According to B3PW91, TiMgN2 (space group R-3m) (at 4.5 GPa) has an average volume per atom of 9.5 Å³/atom.

According to MS0, HgTe (space group P42/mnm) has an average volume per atom of 36.2 Å³/atom. When HgTe (F-43m) is measured, the volume is 34.01 Å³/atom (diffraction).

According to GGA-PBEsol, aluminum antimonide (space group P6_3/mmc) (-1% biaxial strain in the (0001) plane) has an average volume per atom of 22.9 Å³/atom. In experiments on unstrained AlSb (F-43m), the volume is 28.86 Å³/atom (diffraction).

According to B3PW91, calcium silicon nitride (space group I-42d) has an average volume per atom of 12.1 Å³/atom. Experiment gives CaSiN2 (Pbca) a volume of 12.11 Å³/atom (150 K, diffraction).

At the MS-B86bl level, magnesium aluminum oxide spinel (space group Fd-3m) (-0.8% biaxial strain in the (111) plane) shows an average volume per atom of 9.6 Å³/atom. In experiments on unstrained MgAl2O4 (Fd-3m), the volume is 9.42 Å³/atom (diffraction).

According to r2SCAN meta-GGA, AgCoBa2C (space group P4/mmm) (at 1.5 GPa) has an average volume per atom of 24.3 Å³/atom.

At the rev-vdW-DF2 level, Cs2KIrBr6 (space group Fm-3m) shows an average volume per atom of 35.0 Å³/atom.

At the SevenNet-0 (machine-learned potential) level, CdRb2F4 (space group I4/mmm) shows an average volume per atom of 20.5 Å³/atom.

According to PET-OMAD-S (machine-learned potential), SrYAgSe3 (space group Cmcm) has an average volume per atom of 24.6 Å³/atom.

At the MACE-MPA-0 (machine-learned potential) level, GaTaTiC (space group P-3m1) shows an average volume per atom of 14.1 Å³/atom.

According to r2SCAN meta-GGA, Ti2CO (space group R3m) has an average volume per atom of 10.0 Å³/atom.

At the GGA-PBEsol level, Zn2SrP2 (space group P-3m1) shows an average volume per atom of 20.0 Å³/atom.

According to r2SCAN+D3(BJ), ZnSnSe2 (space group R3m) (at 1 GPa) has an average volume per atom of 26.2 Å³/atom.

According to DFT-LDA, ordered Sn0.6Si0.3Ge0.1 (space group R3m) (+0.5% uniaxial strain along [11-20]) has an average volume per atom of 27.5 Å³/atom.

According to EAM (force field), Ni8PtPd (space group P4/m) has an average volume per atom of 11.5 Å³/atom.

At the r2SCAN meta-GGA level, Cs5FrH2F4 (space group C2/m) shows an average volume per atom of 29.0 Å³/atom.